Calculated properties

According to HSE06 hybrid DFT, the (100) surface of MgLaIrSi2 (I-4m2) (6.2 Å film) has a calculated E_g of 0.00 eV.

According to HSE06 hybrid DFT, a (001)-oriented surface of NbVO4 (I4_1/a) (film thickness 5.1 Å) has a calculated E_g of 1.86 eV.

At the HSE06 hybrid DFT level, a (11-20)-oriented surface of PbFrCO3F (P-6m2) (film thickness 8.1 Å) (remark: doubtful: the cells may differ in a second way, such as a distortion that only some of them made, so their differences needn't come from the stated change) shows a calculated E_g of 4.67 eV.

According to HSE06 hybrid DFT, a (100)-oriented surface of Zn7Cu2La3 (C2/m) (film thickness 8.8 Å) has a calculated E_g of 0.00 eV.

According to HSE06 hybrid DFT, a (110)-oriented surface of Al3Cu2Ru (P4/mmm) (film thickness 12.8 Å) has a calculated E_g of 0.00 eV.

According to DFT-LDA, V2OF4 (C2/c) has a calculated E_g of 0.46 eV.

At the DFT-LDA level, a (100)-oriented surface of InCoTi2 (C2/m) (film thickness 18.5 Å) shows a calculated E_g of 0.00 eV.

According to HISS+SOC, a (101)-oriented surface of PtTe (P4_2/mmc) (film thickness 10.2 Å) has a calculated E_g of 0.84 eV. As measured, bulk PtTe (R-3m) has a band gap of 0 eV (a metal, no gap).

According to r2SCAN+SOC, a (100)-oriented surface of SnPb4SSe4 (C2/m) (film thickness 12.3 Å) has a calculated E_g of 0.82 eV.

At the DFT (PBEsol) level, a (100)-oriented surface of Sn2ZnBeAs4 (I-4) (film thickness 8.6 Å) shows a calculated E_g of 0.44 eV.

According to DFT-LDA, a (110)-oriented surface of PtCaAs (Pmc2_1) (film thickness 11.7 Å) has a calculated E_g of 0.16 eV. When bulk PtCaAs (I41md) is measured, the band gap is 0 eV (a metal, no gap).

According to r2SCAN meta-GGA, the (010) surface of InGa2P2Sb (Imm2) (10.3 Å film) has a calculated E_g of 0.36 eV.